Computed values

With DFT-LDA, we obtain for LiTiNO [P-6m2] a bulk modulus of 197 GPa.
With r²SCAN, we obtain for HfO2 [Pca2_1] (at 5 GPa) a volume of 11 Å³ per atom. As measured, HfO2 (P21/c) at ambient pressure has a volume of 11.53 Å³/atom (diffraction).
With HSE, we obtain for Ti2NiAu [P4mm] an elastic constant C13 of 136.4 GPa, an elastic constant C33 of 207.6 GPa, an elastic constant C44 of 96.50 GPa, a Poisson's ratio (Hill average) of 0.317, a longitudinal speed of sound in a polycrystal of 5.063 km/s and a transverse speed of sound in a polycrystal of 2.620 km/s.
Calculations on kesterite Cu2ZnSnSe4 with r2SCAN+rVV10 yield a volume of 23 Å³ per atom. In experiments on Cu2ZnSnSe4 (I-42m), the volume is 22.93 Å³/atom (diffraction).
Calculations on fluorite CdF2 [Fm-3m] with GGA-PBEsol (remark: without LO-TO splitting) yield a highest zone-center phonon frequency of 304 cm⁻¹. In the lab, it shows a highest zone-centre phonon of 315 cm⁻¹ (300 K, Raman scattering).
With r2SCAN+D4, we obtain for Ga2SeS [P3m1] a calculated smallest direct gap of 1.798 eV.
Calculations on SnS2 [Pbcn] with SCAN (remark: doubtful: it includes the strain energy of another functional's geometry) yield a formation energy of -0.3 eV per atom. Experimentally, SnS2 (CdI2 type, P-3m1) has a formation enthalpy of -148 kJ/mol.
Calculations on Ti6AlSb2 [P-62m] with GGA-PBEsol yield a volume of 18 Å³ per atom.
With r²SCAN, we obtain for L12 Pt3Ag [Pm-3m] (+2.4% biaxial strain in the (001) plane) a density of 18.20 g/cm³, a mean distance to the nearest neighbour of 2.792 Å, a shortest distance from Ag to its first shell of neighbours of 2.792 Å, a longest distance from Ag to its first shell of neighbours of 2.874 Å and a strain normal to the (001) plane of -3.499 %.
With DFT-LDA, we obtain for GaAl2BSb4 [Pm] a formation energy of 0.1 eV per atom.
With MGGAC, we obtain for CsRbPdCuCl6 [I-4m2] a density of states within about 0.4 eV of the Fermi level of 0.232 states/eV per atom.
With r2SCAN+D3(BJ)-ATM+SOC, we obtain for rock-salt HfN [Fm-3m] (+1% biaxial strain in the (111) plane) a density of states within about 0.2 eV of the Fermi level of 0.290 states/eV per atom, a mean Fermi velocity of 11.01 10⁵ m/s, a Drude plasma energy (mean over directions) of 9.116 eV, a Drude plasma energy (in the basal plane) of 9.115 eV, a Drude plasma energy (along c) of 9.118 eV and a resistivity times mean free path, ρλ (mean over directions) of 6.899 10⁻¹⁶ Ω m². When HfN (Fm-3m) is measured, the plasma energy is 8.01 eV (film, 295 K, Drude-Lorentz fit to published optical spectra).